Calculated properties

[GGA-PBEsol] Sn4Cu4Pt3NiSc4 (space group P-43m, No. 215), (001) biaxial strain, ε = +2%: volume = 16 Å³/atom
[r²SCAN] V10FeCo (space group I4/mmm) (remark: doubtful): volume = 13 Å³/atom
[r²SCAN] Pb3Cd2S3Se2 (space group R-3m, No. 166): volume = 25 Å³/atom
[HSE] Ni3Au4Mn2 (space group C2/m, No. 12): volume = 15 Å³/atom
[r²SCAN] In6AuAg2Ni3Pd3 (space group R3, No. 146): volume = 18 Å³/atom
[MACE-MPA-0 (machine-learned potential)] NbLaSr2O6 (space group C2/m, No. 12): volume = 16 Å³/atom
[TM] Co2MgB2 (space group I4/mmm, No. 139): volume = 10 Å³/atom
[PBEsol+D3] matlockite-type BaFBr (space group P4/nmm): volume = 24 Å³/atom [expt.: volume 25.20 Å³/atom (diffraction)]